{"formula": "O4SiU", "sg": "I4_1/amd", "xc": "DFT (PBEsol)", "remark": "doubtful", "theoretical band gap [eV]": 0.00}
{"formula": "Ag8Ta", "sg": "I4/mmm", "case": "+1.6% biaxial (001) strain at constant perpendicular cell length", "xc": "hybrid DFT (HSE06)", "theoretical band gap [eV]": 0.00}
{"formula": "AgCu8", "sg": "P-31m", "xc": "EAM (force field)", "remark": "without LO-TO splitting", "highest zone-center phonon [cm-1]": 224}
{"formula": "HgSe3Zn2", "sg": "P1", "xc": "hybrid DFT (HSE06)", "theoretical smallest direct gap [eV]": 1.224, "hole mass (harmonic mean over directions) [m_e]": 0.456}
{"formula": "Cr4MoN3", "sg": "P6_3/mmc", "xc": "DFT (r2SCAN)", "remark": "not the ground state; doubtful", "magnetic moment [μB/atom]": 1.18}
{"formula": "FeHf2In", "sg": "P4/mmm", "xc": "DFT (PBEsol)", "magnetic moment [μB/atom]": 0.17}
{"formula": "GeMn2W", "sg": "P4/mmm", "case": "(001) biaxial strain, ε = +2.25%", "xc": "HSE12s", "density of states within about 0.2 eV of the Fermi level [states/eV per atom]": 0.172, "mean Fermi velocity [10⁵ m/s]": 5.356}
{"formula": "MgO4Sr", "sg": "C2/m", "case": "P = 12 GPa", "xc": "hybrid DFT (HSE06)", "theoretical smallest direct gap [eV]": 4.604}
{"formula": "Hg8SeTe7", "sg": "Pmm2", "case": "+2.4% biaxial strain in the (001) plane", "xc": "PET-OMAD-S (machine-learned potential)", "volume [Å³/atom]": 34.2}
{"formula": "BCu2Pd6", "sg": "Fm-3m", "case": "(001) biaxial strain, ε = +1%", "xc": "DFT (PBEsol)", "volume [Å³/atom]": 13.6}
{"formula": "HfTi2Te6", "sg": "P-31m", "case": "+2.4% biaxial strain in the (0001) plane", "xc": "optB88-vdW", "theoretical band gap [eV]": 0.00}
{"formula": "CdPb4S2Se3", "sg": "R3m", "xc": "DFT (r2SCAN)", "volume [Å³/atom]": 26.9}
{"formula": "Al3Cu2Rh", "sg": "P4/mmm", "case": "with the lattice vectors of Ru2RhAl3", "xc": "r2SCAN+rVV10", "density of states within about 0.2 eV of the Fermi level [states/eV per atom]": 0.313}
{"formula": "CuPt5Zn4", "sg": "P4/mmm", "xc": "PET-OMat-S (machine-learned potential)", "lowest optical phonon at the zone centre (negative if imaginary) [cm⁻¹]": 41.38}
{"formula": "Ag3Au8", "sg": "C2/m", "case": "(001) biaxial strain, ε = -1.5%", "xc": "DFT (PBEsol)", "volume [Å³/atom]": 16.8}
{"formula": "SnZrSSe3", "sg": "P21/m", "xc": "DFT (LDA)", "remark": "doubtful: it includes the strain energy of another functional's geometry", "formation energy [eV/atom]": -0.86}
{"formula": "Mo2Rh3", "sg": "I4/mmm", "xc": "PET-OMat-S (machine-learned potential)", "volume [Å³/atom]": 15.0}
{"formula": "Cd4ZnGaN2", "sg": "P-6m2", "xc": "r2SCAN+rVV10", "formation energy [eV/atom]": 0.43}
{"formula": "PtMoO4", "sg": "P2/c", "case": "on the lattice of NiMoO4", "xc": "DFT (PBEsol)", "theoretical band gap [eV]": 0.00}
{"formula": "delafossite PdCoO2", "sg": "R-3m", "case": "-1% uniaxial strain along [0001]", "xc": "DFT (r2SCAN)", "lattice constant a [Å]": 2.834, "lattice constant c [Å]": 17.58, "density [g/cm³]": 8.042, "mean distance to the nearest neighbour [Å]": 1.913, "shortest distance from Pd to its first shell of neighbours [Å]": 1.984, "longest distance from Pd to its first shell of neighbours [Å]": 1.984, "measured": "unstrained PdCoO2 (delafossite 3R, R-3m): a = 2.831, c = 17.746 Å (hexagonal setting, powder X-ray diffraction)"}
{"formula": "AuTa5", "sg": "C2/m", "xc": "EAM (force field)", "remark": "doubtful: it relaxed to a cell whose proportions differ from the given one's by over 8%", "shear modulus (Hill average) [GPa]": 58.31, "Young's modulus (Hill average) [GPa]": 157.1, "Poisson's ratio (Hill average)": 0.347, "longitudinal speed of sound in a polycrystal [km/s]": 3.861, "transverse speed of sound in a polycrystal [km/s]": 1.870, "elastic Debye temperature [K]": 237.5}
{"formula": "BaV4O6", "sg": "P4/mmm", "xc": "hybrid DFT (HSE06)", "theoretical band gap [eV]": 0.00}
{"formula": "In3Pd2", "sg": "P-3m1", "case": "(10-10) biaxial strain, ε = -3%", "xc": "vdW-DF2", "theoretical band gap [eV]": 0.00}
{"formula": "Ga4Sb2SnTe", "sg": "Fmm2", "case": "(001) biaxial strain, ε = +2.4%", "xc": "Hartree-Fock", "volume [Å³/atom]": 31.9}